When orthorhombic CdZnSe2 (space group No. 26) is calculated with r2SCAN, the average volume per atom is 25.6 Å^3/atom.

When monoclinic CdRbClBr2 (space group No. 11) (biaxial ε∥ = +0.75%, (001) plane) is calculated with PBEsol, the average volume per atom is 31.8 Å^3/atom.

We ran HISS on tetragonal Al3CoPt2 (space group No. 123) and found that its average volume per atom is 13.1 Å^3/atom.

When ZnCd3At8 (space group P-3m1) is calculated with r2SCAN+D3(BJ), the average volume per atom is 38.0 Å^3/atom.

When tetragonal Al3Ga2P5 (space group No. 119) is calculated with PBEsol, the average volume per atom is 20.3 Å^3/atom.

Experiment gives unstrained CuAu3 (Pm-3m) a volume of 15.58 Å³/atom (diffraction). When L12 CuAu3 (biaxial ε∥ = +2%, (110) plane) is calculated with EAM (force field), the average volume per atom is 15.5 Å^3/atom.

We ran HSE06+D3(BJ) on HfSeTe (space group P3m1) (at 1.5 GPa) and found that its average volume per atom is 24.9 Å^3/atom.

We ran r2SCAN+D3(BJ) on monoclinic In2S2BrI (space group No. 8) and found that its average volume per atom is 30.5 Å^3/atom.

We ran HSE06 on SrNiGaGe2 (space group I4mm) and found that its average volume per atom is 19.1 Å^3/atom.

When cubic Al7Co (space group No. 225) is calculated with PBEsol, the average volume per atom is 14.7 Å^3/atom.

When rhombohedral Be5SSe4 (space group No. 160) is calculated with SevenNet-l3i5+D3(BJ) (machine-learned potential), the average volume per atom is 16.2 Å^3/atom.

When La3Y3Bi3Te2Se (space group Cm) (at 4 GPa) is calculated with HSE06, the average volume per atom is 29.8 Å^3/atom.

As measured, unstrained PbS (Fm-3m) has a volume of 25.98 Å³/atom (200 K, diffraction). We ran r2SCAN+rVV10 on rock salt PbS (uniaxial strain ∥ [110]: +3%) and found that its average volume per atom is 26.5 Å^3/atom.

In experiments on unstrained Ta (Im-3m), the volume is 18.01 Å³/atom (diffraction). When Ta (space group Im-3m) (-1.2% uniaxial strain along [111]) is calculated with PBEsol, the average volume per atom is 17.6 Å^3/atom.

We ran rev-vdW-DF2 on tetragonal Al3Ru2Ca (space group No. 123) and found that its average volume per atom is 16.5 Å^3/atom.

When trigonal Al2BAs3 (space group No. 156) (uniaxial strain ∥ [0001]: +0.5%) is calculated with PBEsol, the average volume per atom is 19.9 Å^3/atom.